Calculated properties

When GaSSe (No. 2) is calculated with r2SCAN+D3(BJ), the bulk modulus is 33 GPa.

When In2O6PbSn (No. 148) (P = 3 GPa) is calculated with GGA-PBEsol, the volume is 15.3 Å³/atom.

We ran BEEF-vdW on PbSe2Ta (No. 194) and found that its density of states within about 0.2 eV of the Fermi level is 0.470 states/eV per atom.

We ran optPBE-vdW on Al5Ru3 (No. 12) (at the lattice parameters of Ni3Al5) and found that its density of states within about 0.2 eV of the Fermi level is 0.509 states/eV per atom.

We ran HSE06 hybrid DFT on GeInTe2 (No. 123) (remark: doubtful: it includes the strain energy of another functional's geometry) and found that its formation energy is -0.16 eV/atom.

When Fe2MnPd (No. 225) is calculated with DFT-LDA, the density of states within about 0.2 eV of the Fermi level is 1.500 states/eV per atom, the mean Fermi velocity is 1.790 10⁵ m/s, the spin polarisation near the Fermi level is -16.18 % and the largest spin moment on one atom is 2.715 μB.

We ran r2SCAN meta-GGA on Ag4Cd2SnGeS8 (Pm) and found that its hole mass (harmonic mean over directions) is 0.458 m_e.

When Ge3NiPt2 (No. 160) is calculated with optB86b-vdW, the density of states within about 0.2 eV of the Fermi level is 0.568 states/eV per atom.

When Hg7S3Te4 (No. 160) is calculated with SevenNet-0 (machine-learned potential), the formation energy is -0.14 eV/atom.

When UMn2Ge2 (I4/mmm) (+3.6% biaxial strain in the (001) plane, other dimensions held) is calculated with HLE17 (remark: doubtful), the density of states within about 0.2 eV of the Fermi level is 1.023 states/eV per atom, the spin polarisation near the Fermi level is -62.79 % and the largest spin moment on one atom is 3.777 μB.

When Cd2GeO4 (I4/mmm) is calculated with r2SCAN meta-GGA, the volume is 11.5 Å³/atom. When Cd2GeO4 (Pnma) is measured, the volume is 13.54 Å³/atom (diffraction).

We ran r2SCAN-L on RuSeTeTi6 (No. 174) (at the lattice parameters of Zr6RuTeSe) and found that its density of states within about 0.2 eV of the Fermi level is 1.242 states/eV per atom.